tetragonal PbGe<sub>7</sub> (P-4m2, No. 115); GGA-PBEsol; second-order elastic constant C<sub>33</sub> 90.69 GPa; second-order elastic constant C<sub>44</sub> 40.79 GPa; Poisson's ratio (Voigt–Reuss–Hill average) 0.263; longitudinal wave velocity of the polycrystalline aggregate 4.127 km s⁻¹; S-wave velocity of the polycrystalline material 2.341 km s⁻¹; Debye temperature from elastic constants 265.4 K
Sn2S2SeTe (P3m1); HSE06 hybrid DFT (remark: doubtful: it includes the strain energy of another functional's geometry); formation energy -0.3 eV/atom
Ni2AgAl3 (Cmmm); GGA-PBEsol (remark: without LO-TO splitting); maximum zone-center phonon frequency (no LO-TO splitting) 348 1/cm
Nb3W4Mo (P4/mmm); r2SCAN meta-GGA; ρ(300 K) 5 uOhm cm
monoclinic ordered Pb<sub>2</sub>SnSe<sub>0.5</sub>S<sub>0.5</sub>Te<sub>2</sub> (Cm, No. 8); HSE06 hybrid DFT; theoretical band gap 0.6 eV
InGa3Te3S (P3m1), -2% biaxial strain in the (0001) plane; MN15; theoretical minimum direct band gap 2.844 eV
cubic PdAgZn<sub>2</sub> (Fm-3m, No. 225); WC; theoretical band gap 0.0 eV
KLiPtF6 (P312); GGA-PBEsol (remark: doubtful); hole effective mass (harmonic mean over directions) 6.774 m0
monoclinic Rh<sub>8</sub>CoNi (P2/m, No. 10); PBEsol+SOC; density of states within about 0.4 eV of the Fermi energy 1.381 states/eV per atom; largest atomic spin magnetic moment 1.737 μ_B; maximum magnitude of the site-projected orbital moment 0.086 μ_B
orthorhombic Y<sub>2</sub>HfNiCu<sub>2</sub>Al<sub>3</sub> (Amm2, No. 38); SevenNet-l3i5 (machine-learned potential); lowest Γ-point phonon frequency excluding acoustic modes (imaginary reported as negative) 82.44 1/cm
KCaP (P-62m); CAM-B3LYP; theoretical band gap 3.9 eV
tetragonal ordered CuIn<sub>0.5</sub>Al<sub>0.5</sub>Te<sub>2</sub> (I-4, No. 82); optB88-vdW; electron band mass 0.05 m0
orthorhombic PbLaLiSeTe<sub>2</sub> (Cmcm, No. 63); r2SCAN meta-GGA (remark: without LO-TO splitting); maximum zone-center phonon frequency (no LO-TO splitting) 344 1/cm
hexagonal TiPtCu (P-6m2, No. 187); GGA-PBEsol (remark: without LO-TO splitting); maximum zone-center phonon frequency (no LO-TO splitting) 246 1/cm
orthorhombic Sc<sub>2</sub>AuAl<sub>3</sub> (Pmm2, No. 25); MACE-MPA-0 (machine-learned potential); volume per atom 19 Å3/atom
cubic Li<sub>3</sub>Ga (Fm-3m, No. 225), -2.4% biaxial strain in the (110) plane; WC; density of states within about 0.2 eV of the Fermi energy 0.388 states/eV per atom; mean carrier speed at the Fermi energy 8.151 10⁵ m/s
trigonal Hf<sub>2</sub>TiSiC<sub>4</sub> (P3m1, No. 156), at 2 GPa; HSE06 hybrid DFT; theoretical band gap 1.6 eV
MgHgZn3Se5 (R3m); GGA-PBEsol (remark: without LO-TO splitting); maximum zone-center phonon frequency (no LO-TO splitting) 313 1/cm
AuAlTe2 (I-42d); optB86b-vdW (remark: doubtful: the gap is so narrow that the bands may be inverted); electron band mass 0.03 m0
tetragonal Hf<sub>2</sub>NbZn (P4/mmm, No. 123); DFT-LDA; theoretical band gap 0.0 eV
orthorhombic MgGa<sub>2</sub>O<sub>4</sub> (Cmcm, No. 63); r2SCAN meta-GGA; density 5.766 g cm⁻³; average distance from each atom to its closest neighbor 1.969 Å; lattice parameter along the a axis 2.874 Å; lattice parameter b 9.520 Å; lattice constant c 9.589 Å; average Ga-site bond length (6 nearest neighbors) 1.998 Å; vs experiment: MgGa2O4 (spinel, Fd-3m): density = 5.317 g/cm³ (single crystal, X-ray density)
tetragonal AgScSiSe<sub>4</sub> (I-4, No. 82); GGA-PBEsol; electron band mass 0.69 m0
trigonal BeZnTe<sub>2</sub> (P3m1, No. 156); GGA-PBEsol; ε<sub>s</sub> 10
tetragonal HfPt<sub>4</sub> (I4/m, No. 87); HSE06 hybrid DFT; formation energy -0.9 eV/atom
orthorhombic ScPtNiZn (F222, No. 22); HSE06 hybrid DFT; theoretical band gap 0.0 eV
orthorhombic InS (Cmcm, No. 63); HSE12; volume per atom 22 Å3/atom; vs experiment: InS (Pnnm): volume = 23.29 Å³/atom (diffraction)
Al6P2AsSb3 (P3m1), -1.5% biaxial strain in the (11-20) plane; DFT-LDA (remark: doubtful: the gap is so narrow that the bands may be crossed or inverted); theoretical minimum direct band gap 0.078 eV
trigonal Mg<sub>3</sub>STe<sub>2</sub> (P-3m1, No. 164); MS-B86bl; hole effective mass (harmonic mean over directions) 0.361 m0
cubic HfPtCuZn (F-43m, No. 216); DFT-LDA; density of states within about 0.2 eV of the Fermi energy 0.565 states/eV per atom; mean carrier speed at the Fermi energy 4.860 10⁵ m/s
cubic Pd<sub>2</sub>AgZn (Fm-3m, No. 225), at 12 GPa; HISS (remark: without LO-TO splitting); maximum zone-center phonon frequency (no LO-TO splitting) 227 1/cm
Sc5Y3N8 (R-3m); r2SCAN meta-GGA; formation energy -2.1 eV/atom
monoclinic Ba<sub>4</sub>Tl<sub>3</sub>InBi<sub>2</sub>As<sub>2</sub> (Cm, No. 8); MACE-MPA-0+D3(BJ) (machine-learned potential); volume per atom 36 Å3/atom